Calculated properties

AlNbO4 in P-4m2, tetragonal, at 10 GPa; PET-OMAD-S (machine-learned potential); volume 9 Å³/atom
MgGe2PbO5 in P3m1, trigonal, at 0.5 GPa; rVV10; volume 15 Å³/atom
CdSn2CuO4 in P4mm, tetragonal; rev-vdW-DF2; volume 16 Å³/atom
Ag2H2OS in Pm, monoclinic; DFT-PBE; volume 16 Å³/atom
Li8PtO6 in R-3, rhombohedral, at 10 GPa; DFT-PBEsol; volume 8 Å³/atom
Sn in P63/mmc, hexagonal; DFT-PBE; volume 36 Å³/atom; vs experiment: Sn (I41/amd): volume = 27.05 Å³/atom (diffraction)
TaWRu3Co3 in P4mm, tetragonal, +1.5% biaxial strain in the (001) plane; PET-MAD-S 1.6 (machine-learned potential); volume 13 Å³/atom
GeSiN2O in Cm, monoclinic, +1.5% uniaxial strain along [010]; DFT-PBE; volume 13 Å³/atom
Ta5W2C7 in R-3m, +2% uniaxial strain along [1-100]; PET-OMat-S (machine-learned potential); volume 11 Å³/atom
SrCu2Ge2 in I4/mmm, tetragonal; DFT-PBEsol; volume 18 Å³/atom
MgAl2CGe in P3m1, trigonal; DFT (LDA); volume 15 Å³/atom
MgGeO2 in Amm2, orthorhombic, at 10 GPa; DFT (LDA); volume 10 Å³/atom
BP in Fmm2, orthorhombic; rVV10; volume 17 Å³/atom; vs experiment: BP (F-43m): volume = 11.77 Å³/atom (diffraction)
Ca2ZnGe in Fmmm; DFT-PBE; volume 24 Å³/atom
SiO2 in P6222, -2% biaxial strain in the (0001) plane; PET-OMAD-S (machine-learned potential); volume 14 Å³/atom; vs experiment: unstrained SiO2 (P6222): volume = 13.23 Å³/atom (diffraction)
Ag, at 3 GPa; SCC-DFTB (tight binding); volume 19 Å³/atom; vs experiment: Ag (Fm-3m) at ambient pressure: volume = 17.06 Å³/atom (diffraction)
LaTaP2Cl2 in R-3m, rhombohedral; DFT-PBE; volume 23 Å³/atom
Na3CaYSe4 in P-43m; DFT-r2SCAN; volume 31 Å³/atom
orthorhombic SrRuO3, -2.4% biaxial strain in the (100) plane; DFT-r2SCAN; volume 12 Å³/atom; vs experiment: unstrained SrRuO3 (Pnma): volume = 12.08 Å³/atom (diffraction)
Hg7ZnSe3Te5 in R3m, rhombohedral, +0.75% biaxial strain in the (0001) plane; PET-OMAD-S (machine-learned potential); volume 32 Å³/atom
hexagonal La2O3 in P-3m1, -2% uniaxial strain along [1-100]; DFT-PBE; volume 17 Å³/atom; vs experiment: unstrained La2O3 (Ia-3): volume = 18.62 Å³/atom (diffraction)
LaLuAl2O6 in P4/mmm, tetragonal; r²SCAN+D3(BJ)-ATM; volume 10 Å³/atom
In2MnSnTe4 in I-42m, tetragonal; DFT-PBEsol; volume 29 Å³/atom
Co2Pd3Si10 in I4/mmm, tetragonal; DFT-PBEsol; volume 14 Å³/atom